| crystal | symmetry | experiment | functional | result |
|---|---|---|---|---|
| LaMoN3 | R3c | - | r2SCAN | E_f -1.1 eV atom⁻¹ |
| MgSc4N4 | I4/m | - | r2SCAN | E_f -1.8 eV atom⁻¹ |
| BiCuW2O8 | P2/c | BiCuW2O8 (P1): volume = 13.12 Å³/atom (diffraction) | HSE06 | V/N 13 Å³/atom |
| K2Hf3Pd9As3P4 | P-6 | - | r2SCAN+rVV10 | density 8.98 g cm⁻³; energy above the lowest-energy combination of other phases 27 meV/atom; cohesive energy of the solid 4.82 eV atom⁻¹; electronic DOS g(E_F) 0.41 per eV per atom |
| CsInSbTe | C2/c | - | r2SCAN+rVV10 | density 4.87 g cm⁻³; energy above the lowest-energy combination of other phases 57 meV/atom; cohesive energy of the solid 2.85 eV atom⁻¹ |
| TaNb2AuC2S | R3m | - | r2SCAN, quasi-harmonic to first order | r²SCAN orientation-averaged coefficient of linear thermal expansion at 300 K 7.8 ×10⁻⁶ K⁻¹; linear thermal expansivity α averaged from 300 K to 1000 K using the r2SCAN meta-GGA 8.8 ×10⁻⁶ K⁻¹; thermodynamic Gruneisen parameter γ_th at T = 300 K from the r2SCAN meta-GGA 1.87; isochoric temperature derivative of pressure at 300 K from r2SCAN 4.46 MPa/K; linear thermal expansion coefficient along the a axis at 300 K (r2SCAN) 8.7 ×10⁻⁶ K⁻¹; coefficient of thermal expansion α_b in the b direction at 300 K calculated with r2SCAN 8.7 ×10⁻⁶ K⁻¹ |
| RbCu3S2 | P-3m1 | - | r2SCAN | E_f -0.6 eV atom⁻¹ |
| BeGa23Nb5PO48 | P1 | - | HSE06 | calculated band gap 1.9 eV |